DFT results

Formula, Symmetry, Method, Remark, Formation energy [eV/atom], lab value
TaNbN2, Imm2, DFT (PBEsol), -, -1.32, -
ZnSn3O4, Pmm2, MACE-MPA-0 (machine-learned potential), doubtful: it includes the strain energy of another functional's geometry, -1.31, -
orthorhombic MoW2NbC4, "Pmm2, orthorhombic", DFT (PBEsol), -, -0.24, -
trigonal Mg3CdZn2Te6, "P3m1, trigonal", MACE-MPA-0+D3(BJ) (machine-learned potential), -, -0.57, -
HfZrO4, P4/mmm, DFT (PBE), doubtful: it includes the strain energy of another functional's geometry, -3.45, -
tetragonal PbSn4Te5, "I4/mmm, tetragonal", PET-OMAD-S (machine-learned potential), -, -0.31, -
ScPb2BiO6, P4/mmm, MACE-MPA-0 (machine-learned potential), -, -1.71, -
hexagonal Cs2Cd3N2Se, "P6/mmm, hexagonal", DFT (PBE), -, 0.15, -
tetragonal Sc5InN6, "P4/mmm, tetragonal", PET-OMat-S+D3(BJ) (machine-learned potential), -, -1.74, -
trigonal TiTaSe4, "P-3m1, trigonal", r2SCAN+rVV10, -, -1.10, -
hexagonal rubidium cadmium tribromide, "P63mc, hexagonal", PET-OMAD-S+D3(BJ) (machine-learned potential), -, -1.45, RbCdBr3 (Pnma): formation enthalpy -727 kJ/mol (by solution calorimetry)
monoclinic W7Ta, "C2/m, monoclinic", r2SCAN meta-GGA, -, -0.06, -
hexagonal AuAg, "P-6m2, hexagonal", PET-OMAD-S (machine-learned potential), -, -0.04, "Ag0.5Au0.5 (alloy, Fm-3m): formation enthalpy -0.95 kcal/mol (solid solution)"
monoclinic Pb3ZrTi2O9, "Pm, monoclinic", DFT (PBE), doubtful: it includes the strain energy of another functional's geometry, -2.34, -
orthorhombic silicon(IV) sulfide, -, PBE+D3, -, -0.73, formation enthalpy -250.6 kJ/mol (298 K)
monoclinic In3Ga2AlAs6, "C2, monoclinic", DFT (PBEsol), -, -0.26, -